DFT results

1. YAl₃N₄ (Cmmm, no. 65): PBE0@PBE computed energy gap 3.66 eV
2. NaFeNb2O6 (P4/mmm), at 10 GPa: GGA-PBE volume 11.9 Å3/atom
3. cubic double perovskite Ba₂YNbO₆: GGA-PBE cell parameter a 8.508 Å, crystallographic density Dx 5.959 g cm⁻³, average nearest-neighbor distance 2.232 Å, shortest Nb–X distance (X in the first shell) 2.008 Å, longest Nb bond length in the first coordination shell 2.008 Å [measured: a = 8.432 Å (diffraction), density 6.11 g/cm³]
4. GeSi₂O₆ (C2, no. 5), +3% uniaxial deformation along [100]: rigid-ion Morse (force field) volume 14.0 Å3/atom
5. Cd₂ZnS₂Se (P3m1, no. 156): GGA-PBE bulk modulus 53 GPa
6. PdTaNbS₆, 2D slab, biaxial strain ε∥ = +2%: GGA-PBE work function 5.56 eV
7. InAl₄Sb₅ (Cm, no. 8), fixed InGa₄Sb₅ cell: r²SCAN average nearest-neighbor distance 2.674 Å, ⟨d⟩ from the Al site to its 4 NNs 2.668 Å
8. MnP-type PdSn: r²SCAN longest Pd bond length in the first coordination shell 3.171 Å
9. Cr3FeO6 (R3), -3% biaxial strain in the (0001) plane: GGA-PBEsol highest spin magnetic moment among all atomic sites 3.933 μB
10. Ba₃CaMn₄O₁₂ (R32, no. 155): PBE+U formation energy -2.39 eV per atom
11. ZnSe (P6₃/mmc, no. 194): GGA-PBEsol crystallographic density Dx 6.485 g cm⁻³, average nearest-neighbor distance 2.644 Å, cell parameter a 3.749 Å, c-axis lattice parameter 6.074 Å, ⟨d⟩ from the Zn site to its 6 NNs 2.644 Å [measured: ZnSe (cubic, F-43m): density 5.26 g/cm³]
12. Ba₄PbSn₅O₁₅ (P4/mmm, no. 123): GGA-PBE harmonic average of the effective mass of holes over crystal directions 1.821 m_e
13. W2CoPt (Pmm2), at 8 GPa: PET-MAD-S 1.6 (machine-learned potential) volume 13.8 Å3/atom
14. NbTi (Pm-3m, no. 221): GGA-PBEsol volume 16.7 Å3/atom
15. Ba₂PSbS₆ (Fm-3m, no. 225): GGA-PBE electronic DOS in a window of about ±0.2 eV centered on the Fermi energy 0.430 states/eV per atom
16. Cs2Sn4Cl5Br5 (Cm), +1.2% uniaxial strain along [100]: GGA-PBE volume 36.2 Å3/atom